formula & symmetry & case & method & remark & result & experiment \\
\hline
SnGeSi$_{14}$ & P-42m & under biaxial strain of -1.6% in the (001) plane & PET-OMat-S (machine-learned potential) & - & average volume per atom 21.0 Å³ per atom & - \\
B27 titanium monosilicide & - & -3% uniaxial strain parallel to [100] & LDA & - & a-axis lattice constant 6.215 Å; length of lattice vector b 3.639 Å; lattice constant c 4.957 Å; ρ 4.500 g/cm^3; mean NN distance 2.457 Å; shortest center-to-vertex distance in the Ti coordination polyhedron 2.527 Å & TiSi (Pnma): a = 6.55, b = 3.64, c = 4.99 Å (published cell of synthetic TiSi, on the paper's own axes); unstrained TiSi (orthorhombic, Pnma): density = 4.24 g/cm³ \\
TaNiAl$_2$ & I4/mmm & - & GGA-PBEsol & - & average volume per atom 14.3 Å³ per atom & - \\
CrB-type yttrium monosilicide & - & - & SevenNet-0 (machine-learned potential) & - & average volume per atom 21.8 Å³ per atom & - \\
PbMgS2 & R3m & at 3 GPa & GGA-PBEsol & - & effective mass of electrons 0.51 m_0 & - \\
rocksalt lutetium monosulfide & - & - & GGA-PBEsol & - & formation energy per atom -2.01 eV/atom & formation enthalpy = -416.6 kJ/mol (powder, 298 K, Knudsen effusion mass spectrometry with Gibbs-Duhem integration) \\
HfSSe & - & sheet, both in-plane lattice constants changed by +0.75% & LDA & - & softest optical mode frequency at q = 0 (negative if unstable) 108.8 1/cm & - \\
wurtzite AlAs & P63mc & - & PBE+D3(BJ) & - & polycrystalline shear modulus in the Voigt-Reuss-Hill approximation 39.67 GPa; Young's modulus (Voigt–Reuss–Hill average) 100.6 GPa; total-energy difference E − E_Pa-3 -117.3 meV atom⁻¹; polycrystalline Poisson's ratio ν (Hill average) 0.268; Vickers hardness (empirical model) 5.990 GPa & AlAs (F-43m): shear modulus = 44 GPa, Young's modulus = 116 GPa; AlAs (sphalerite, F-43m): microindentation hardness = 5 GPa (50 g load); AlAs (zincblende, F-43m): Poisson's ratio = 0.3 \\
HfNb2TiC4 & C2/m & -1.2% biaxial strain in the (001) plane & GGA-PBEsol & - & DOS near E$_F$ (about ±0.2 eV) 0.309 states/eV per atom; strain energy E$_s$ 6.963 meV atom⁻¹; mean in-plane stress σ$_∥$ (positive = tensile) -8.189 GPa & - \\
CdZn$_3$O$_4$ & Pm & +1% uniaxial strain parallel to [010] & HSE06@PBE & - & computed direct band gap 1.967 eV & CdZn3O4 (alloy, P63mc): band gap = 2.46 eV (film, near-band-edge luminescence) \\
SnGe$_3$S$_4$ & Pm & - & rev-vdW-DF2 & - & m$_h$* (harmonic average over directions) 0.445 m_0 & - \\
tetragonal Sr2RuSnO6 & I4/m & under biaxial strain of -0.5% in the (100) plane & GGA-PBE & not the ground state & lattice constant c 8.154 Å; ρ 6.210 g/cm^3; mean NN distance 2.128 Å; shortest center-to-vertex distance in the Ru coordination polyhedron 1.977 Å; distance from ruthenium to the furthest atom in its first coordination sphere 2.038 Å; strain along the (100) plane normal 0.465 % & - \\
TiTaSi$_4$ & F222 & - & GGA-PBE & - & distance from tantalum to the furthest atom in its first coordination sphere 2.828 Å & - \\
Al$_3$B$_5$N$_6$P$_2$ & P3m1 & - & HSE & - & computed energy gap 0.55 eV & - \\
NiFe$_2$ & I4/mmm & - & GGA-PBEsol & - & net magnetic moment μ 1.88 Bohr magnetons per atom & - \\
KLiTa$_2$O$_6$ & R3 & - & MACE-MPA-0 (machine-learned potential) & without LO-TO splitting & ω$_{max}$(Γ) 908 1/cm & - \\